Calculated properties

| compound | symmetry | system | method | remark | result | observed |
|---|---|---|---|---|---|---|
| Ga2AlAs3(11-20) surface | P3m1 | 8.1-Å-thick slab | HSE06@PBE | - | computed Eg^dir 1.942 eV | - |
| YTaO4 | P21/c | (001) surface, 3.8 Å film | DFT-PBE | - | E_surf 0.78 J m-2 | - |
| CsFe2As2(101) surface | I4/mmm | 10.8-Å-thick slab | DFT-r2SCAN | doubtful | work function 3.59 eV | CsFe2As2 (122-type iron arsenide, I4/mmm): work function = 1.3 eV ((001) face, photoemission spectroscopy) |
| CrTaC2 | P-6 | - | DFT (LDA) | - | average volume per atom 10.2 Å^3/atom | - |
| ordered Sn0.25Ge0.5Si0.25O2 | Pm | - | rigid-ion Morse (force field) | - | average volume per atom 9.7 Å^3/atom | - |
| ordered K0.8Na0.2Cl | I4/m | - | HSE06@PBE | - | computed largest eigenvalue gap in the neighborhood of the Fermi level 6.490 eV; computed gap between the highest occupied and lowest unoccupied levels 6.490 eV | - |
| WGeSi(110) surface | I4mm | 9.3-Å-thick slab | DFT-PBE | - | E_surf 1.92 J m-2 | - |
| Li2AuGa | F-43m | - | SevenNet-0 (machine-learned potential) | - | average volume per atom 15.3 Å^3/atom | volume = 14.81 Å³/atom (diffraction) |
| HfGeSi2O8 | I-4m2 | - | SevenNet-l3i5 (machine-learned potential) | - | highest zone-center phonon frequency of the computed cell 1045 1/cm | - |
| half-Heusler TaFeSb | - | - | DFT-r2SCAN | - | average volume per atom 17.3 Å^3/atom | - |
| CoFe(11-20) surface | R-3m | 8.9-Å-thick slab | DFT-PBE | - | work function 4.19 eV | - |
| ordered Ga0.2Al0.8As(11-20) surface | R3m | 4.1-Å-thick slab | PBE+D3(BJ) | - | EA 3.76 eV | - |
| ScGeBiTe4 | R3m | sheet, 1 layer | r2SCAN+rVV10 | - | formation energy per atom -0.54 eV atom⁻¹ | - |
| Sc2AlIn3N6 | P2/m | - | TPSS | doubtful: it includes the strain energy of another functional's geometry | formation energy referenced to the P2/m phases of ScInN2 and AlInN2 18.51 meV/atom | - |
| InP(110) surface | - | 12.5-Å-thick slab | PW91 | - | EA 4.11 eV | electron affinity = 4.38 eV (single crystal, (110) face, photoelectric threshold minus gap) |
| InAlN2 | P3m1 | neutral N vacancy (site 4 of 6), 36-atom cell, from the pure elements | DFT-PBE | - | ΔEf 0.95 eV | - |
| TiGeO4 | Cmmm | - | BLYP | - | computed VBM–CBM gap 1.11 eV | - |
| CdI2-type MgI2 | P-3m1 | ultrathin sheet, 1 layer thick | DFT (LDA) | - | ionisation energy 6.72 eV | - |
| ordered In0.5Ga0.5AlSe3 | R3 | neutral Li at an interstitial site, pure-element reservoirs, 30-atom supercell | PET-OMAD-S+D3(BJ) (machine-learned potential) | - | ΔEf -1.67 eV | - |
| ordered Al0.5In0.5P0.25As0.75 | Pmm2 | - | DFT-PBE | - | transverse sound velocity vt of the polycrystalline aggregate 2.757 km s⁻¹; θD from elastic constants 310.0 K | - |
| orthorhombic Sr2Si(010) surface | - | 10.3-Å-thick slab | PET-OMAD-S (machine-learned potential) | - | E_surf 0.57 J m-2 | - |
| ordered Zr0.25Ti0.75Si2 | Cm | neutral Si monovacancy (site 4 of 6), pure-element reservoirs, 24-atom supercell | SevenNet-l3i5 (machine-learned potential) | - | ΔEf 1.50 eV | - |
| Si4Ge3C | P3m1 | - | DFT-PBE | doubtful: it includes the strain energy of another functional's geometry | formation energy referenced to the P63mc phases of SiC and SiGe 334.6 meV/atom | - |
| Ti3WCN | Imm2 | (010) surface, 6.4 Å film | r2SCAN+SOC | - | density of states within about 0.2 eV of the Fermi energy 0.518 states/eV per atom | - |